r2SCAN run on M-GdNbO4(010) slab finished: semilocal electron affinity χ = E_vac − EC = 3.43 eV, ionisation energy I at the semilocal level = 7.56 eV
r²SCAN+rVV10 run on Sr2Zn2As3(10-1) slab [C2/m] (remark: about 0.5 eV more on a face of like energy) finished: semilocal electron affinity χ = E_vac − EC = 2.86 eV, ionisation energy I at the semilocal level = 3.21 eV
r²SCAN+rVV10 run on beta-Ca2SiO4 [P21/c], (10-1) surface (remark: about 1.2 eV less on a face of like energy) finished: semilocal electron affinity χ = E_vac − EC = 0.58 eV, ionisation energy I at the semilocal level = 6.24 eV
r²SCAN+rVV10 run on GeSi2S6(11-1) slab [C2/c] finished: semilocal electron affinity χ = E_vac − EC = 4.24 eV, ionisation energy I at the semilocal level = 6.31 eV
r2SCAN run on Mg2SeS [P-4m2], (100) surface (remark: from the mean of two faces 0.5 eV apart) finished: semilocal electron affinity χ = E_vac − EC = 3.11 eV, ionisation energy I at the semilocal level = 6.57 eV
r2SCAN run on β-NaFeO2-type CdGeN2(100) slab finished: semilocal electron affinity χ = E_vac − EC = 4.49 eV, ionisation energy I at the semilocal level = 5.92 eV
r²SCAN+rVV10 run on BaSn2O3(111) slab [C2/c] finished: semilocal electron affinity χ = E_vac − EC = 2.55 eV, ionisation energy I at the semilocal level = 3.83 eV
r2SCAN run on BaZn(SeO3)2(010) slab [P2_1/c] finished: semilocal electron affinity χ = E_vac − EC = 2.28 eV, ionisation energy I at the semilocal level = 6.56 eV
r²SCAN+rVV10 run on Bi2O2(SO4) [C2/c], (110) slab (remark: about 1.3 eV more on a face of like energy) finished: semilocal electron affinity χ = E_vac − EC = 2.30 eV, ionisation energy I at the semilocal level = 5.62 eV
r²SCAN+rVV10 run on LiZnN(110) slab [F-43m] (remark: a learned potential puts a cut that couldn't be used 0.14 J/m² lower) finished: semilocal electron affinity χ = E_vac − EC = 2.79 eV, ionisation energy I at the semilocal level = 3.85 eV
r²SCAN+rVV10 run on Cu2SnTe2S(100) slab [Cmc2_1] finished: semilocal electron affinity χ = E_vac − EC = 4.43 eV, ionisation energy I at the semilocal level = 4.58 eV
r²SCAN+rVV10 run on tausonite (SrTiO3), (11-20) slab (remark: about 0.3 eV more on a face of like energy) finished: semilocal electron affinity χ = E_vac − EC = 4.16 eV, ionisation energy I at the semilocal level = 6.46 eV [lab value: SrTiO3 (cubic perovskite, Pm-3m): ionisation energy = 7.5 eV ((001) face, photoelectron spectroscopy); SrTiO3 (perovskite, Pm-3m): electron affinity = 4.1 eV (single crystal)]
r2SCAN run on TeO3 [R-3c], (21-31) surface finished: semilocal electron affinity χ = E_vac − EC = 5.58 eV, ionisation energy I at the semilocal level = 7.62 eV
r²SCAN+rVV10 run on Sr3Be2O5 [P21/c], (10-2) surface finished: semilocal electron affinity χ = E_vac − EC = 0.31 eV, ionisation energy I at the semilocal level = 4.84 eV
r²SCAN+rVV10 run on thortveitite-type In2Si2O7(110) slab finished: semilocal electron affinity χ = E_vac − EC = 4.24 eV, ionisation energy I at the semilocal level = 7.86 eV
r²SCAN+rVV10 run on Cu2MgSiSe2S2 [C2], (100) surface finished: semilocal electron affinity χ = E_vac − EC = 3.25 eV, ionisation energy I at the semilocal level = 4.96 eV
r²SCAN+rVV10 run on SiSe2(001) slab [P4_2/nmc] finished: semilocal electron affinity χ = E_vac − EC = 3.80 eV, ionisation energy I at the semilocal level = 5.06 eV
r²SCAN+rVV10 run on P-AuBr(001) slab finished: semilocal electron affinity χ = E_vac − EC = 3.70 eV, ionisation energy I at the semilocal level = 5.51 eV
r2SCAN run on TlBO3(10-14) slab [R-3c] finished: semilocal electron affinity χ = E_vac − EC = 5.95 eV, ionisation energy I at the semilocal level = 7.20 eV
r²SCAN+rVV10 run on Zn2TeSe [R3m], (11-20) surface finished: semilocal electron affinity χ = E_vac − EC = 4.22 eV, ionisation energy I at the semilocal level = 5.28 eV
r²SCAN+rVV10 run on TlLaZrO4 [P4/nmm], (001) surface finished: semilocal electron affinity χ = E_vac − EC = 1.86 eV, ionisation energy I at the semilocal level = 4.35 eV
r²SCAN+rVV10 run on BiHgO3 [R3], (0001) surface (remark: about 0.9 eV less on a face of like energy) finished: semilocal electron affinity χ = E_vac − EC = 4.99 eV, ionisation energy I at the semilocal level = 6.02 eV
r²SCAN+rVV10 run on Ba2BiNbO6(10-11) slab [R-3] (remark: about 1.4 eV more on a face of like energy; a learned potential puts a cut that couldn't be used 0.12 J/m² lower) finished: semilocal electron affinity χ = E_vac − EC = 1.01 eV, ionisation energy I at the semilocal level = 3.38 eV
r²SCAN+rVV10 run on CaCdSiSe4(110) slab [Ama2] finished: semilocal electron affinity χ = E_vac − EC = 3.65 eV, ionisation energy I at the semilocal level = 5.97 eV